In experiments on unstrained HfSiO4 (I41/amd), the volume is 10.73 Å³/atom (diffraction). r2SCAN predicts that HfSiO$_4$ [No. 141] (+3% biaxial strain in the (001) plane) has a volume of 11.2 Å³ per atom.
Experiment gives AlAgO2 (P63/mmc) a volume of 11.09 Å³/atom (diffraction). CHGNet 0.3.0 (machine-learned potential) gives AlAgO$_2$ [No. 194] a volume of 11.4 Å³ per atom.
PBEsol predicts that ordered Rb$_{0.5}$Na$_{0.5}$LiTe [No. 99] has a volume of 29.4 Å³ per atom.
r2SCAN+D3(BJ)-ATM predicts that ordered Ru$_2$ZnSn$_{0.5}$Ge$_{0.5}$ [No. 123] has a volume of 14.0 Å³ per atom.
HSE06 gives SnPb$_2$Mg$_2$S$_5$ [No. 160] (-1.2% uniaxial strain along [0001]) a volume of 22.4 Å³ per atom.
In the lab, Al (Fm-3m) shows a volume of 16.41 Å³/atom (diffraction). EAM (force field) predicts that hcp Al [P63/mmc] has a volume of 17.0 Å³ per atom.
PET-OMAD-S+D3(BJ) (machine-learned potential) predicts that Sr3AsBr3 [Pm-3m] has a volume of 32.4 Å³ per atom.
PET-MAD-S 1.6 (machine-learned potential) gives Ag$_3$YP [No. 99] a volume of 19.7 Å³ per atom.